Calculated properties

According to PET-OMat-S (machine-learned potential), tetragonal NpRu$_2$Si$_2$ (space group #139) has a volume of 16.7 Å³/atom. In the lab, it shows a volume of 16.33 Å³/atom (diffraction).

According to SevenNet-l3i5 (machine-learned potential), orthorhombic TiMo$_7$ (space group #65) (remark: without LO-TO splitting) has a top optical phonon of 233 cm-1.

At the HSE06 level, monoclinic CrWN$_2$ (space group #8) shows a calculated band gap of 0.00 eV.

According to PBEsol, trigonal BaTaCoO$_6$ (space group #149) (120° spiral spin structure) has a net moment of 0.00 μB/atom.

At the SCAN level, rhombohedral VHfCN (space group #160) shows a density of states within about 0.2 eV of the Fermi level of 0.438 states/eV per atom and a mean Fermi velocity of 4.118 10⁵ m/s.

According to HSE06, MgCu3S3Te (space group P3m1) has a calculated band gap of 0.00 eV.

According to SCAN+rVV10, LaSn2TaO6 (space group Fm-3m) has a volume of 15.7 Å³/atom.

According to HSE06, hexagonal ReCo$_3$ (space group #194) (remark: doubtful) has a lowest optical phonon at the zone centre (negative if imaginary) of -370.6 cm⁻¹.

At the r2SCAN level, monoclinic Co$_4$Cu$_5$Ni (space group #10) (-0.8% uniaxial deformation along [100]) shows a volume of 11.2 Å³/atom.

According to PBEsol, rhombohedral Mn$_5$Ge (space group #155) (remark: not the ground state) has a lowest optical phonon at the zone centre (negative if imaginary) of 99.35 cm⁻¹.

According to optB88-vdW, TiReS3Se (space group R3m) (remark: doubtful: it includes the strain energy of another functional's geometry) has an energy of formation of -0.85 eV/atom.

At the HSE12s level, YTi3N4 (space group P63/mmc) shows a volume of 10.2 Å³/atom.

According to LDA, hexagonal AgZn$_5$ (space group #189) (remark: without LO-TO splitting) has a top optical phonon of 258 cm-1.

At the PBEsol level, cubic ScPtAgAl (space group #216) shows a lowest optical phonon at the zone centre (negative if imaginary) of 77.56 cm⁻¹.

At the PBEsol level, orthorhombic LaMn$_2$Ge$_2$N (space group #65) shows a volume of 14.7 Å³/atom.

According to HSE06+D3, rhombohedral COS (space group #160) has a bulk modulus of 5 GPa.

At the r2SCAN+rVV10 level, cubic TiCuPtAl (space group #216) shows an energy of formation of -0.77 eV/atom.

According to rev-vdW-DF2, monoclinic Sn$_2$S$_2$SeTe (space group #8) has a volume of 26.2 Å³/atom.

According to GW (G0W0 from PBEsol), monoclinic AgH$_4$C$_2$N$_3$Te$_2$ (space group #14) has a calculated smallest direct gap of 3.505 eV.

At the B1WC level, trigonal Na$_2$Ta$_2$Se$_3$S (space group #156) (+2% equibiaxial strain in (0001)) shows a calculated band gap of 1.13 eV.

At the PET-OMat-S (machine-learned potential) level, tetragonal Ca$_5$Ga$_4$Ge (space group #123) (remark: doubtful: it relaxed to a cell whose proportions differ from the given one's by over 8%) shows a lowest optical phonon at the zone centre (negative if imaginary) of 51.21 cm⁻¹.

According to MACE-MPA-0 (machine-learned potential), monoclinic Sr$_2$Pb$_3$O$_8$ (space group #12) (remark: without LO-TO splitting) has a top optical phonon of 516 cm-1.

According to r2SCAN+D3(BJ), triclinic C$_2$Cl$_{16}$Si$_6$ (space group #2) (P = 3 GPa) has a calculated smallest direct gap of 4.947 eV.

At the MACE-MPA-0 (machine-learned potential) level, monoclinic NiCuAl$_4$ (space group #12) shows a shear modulus (Hill average) of 31.08 GPa, a Young's modulus (Hill average) of 85.49 GPa, a Poisson's ratio (Hill average) of 0.375, a longitudinal speed of sound in a polycrystal of 5.833 km/s, a transverse speed of sound in a polycrystal of 2.605 km/s and an elastic Debye temperature of 363.8 K.